Simulation summary

When orthorhombic MoNiP(110) surface (Pnma) (9.2 Å thick film) is calculated with PET-OMat-S (machine-learned potential), the specific surface energy is 1.9 J m-2.
We ran PET-MAD-S 1.6 (machine-learned potential) on Cd-site Cu (site 3 of 4) in trigonal Cd4Zn2Se3Te3 (P3m1) (sublattice concentration 1/12) and found that its substitutional energy is 1.1 eV.
When orthorhombic BaSr3O8 (Pmm2) is calculated with DD-RSH-CAM, the absorption edge at α = 10 μm⁻¹ is 7.587 eV, the reflectance at 589 nm is 5.276 %, the refractive index n (λ = 589 nm) is 1.596, the extinction coefficient at 589 nm is 0.000, the refractive index n (λ = 193 nm) is 1.734 and the extinction coefficient at 193 nm is 0.000.
We ran r2SCAN on rhombohedral Y2O3 (yttrium(III) oxide) (R-3c) and found that its E_f is -3.8 eV/atom. Experimentally, Y2O3 (cubic, Ia-3) has a formation enthalpy of -1905 kJ/mol, or -3.949 eV/atom (thermochemical tables).
We ran mTASK on P-site Te (site 1 of 2) in tetragonal MgP2 (P43212) (sublattice concentration 1/32) and found that its theoretical max. energy gap near E_F is 1.966 eV and its theoretical energy of the lowest unoccupied state relative to the highest occupied state is 0.000 eV.
We ran PBEsol on orthorhombic PtAuGa2 (Pmc21) and found that its E_f is -0.5 eV/atom.
We ran HISS on orthorhombic HfTi2Se(010) surface (Cmcm) (14.6 Å thick film) and found that its N(E) within ~0.2 eV of E_F is 0.503 states/eV per atom.
When a neutral As antisite on the Ga site (site 1 of 6) in orthorhombic Ga8As5Sb3 (Pmm2) (32-atom supercell, elemental reference states) is calculated with PBEsol, the defect formation energy is 1.7 eV.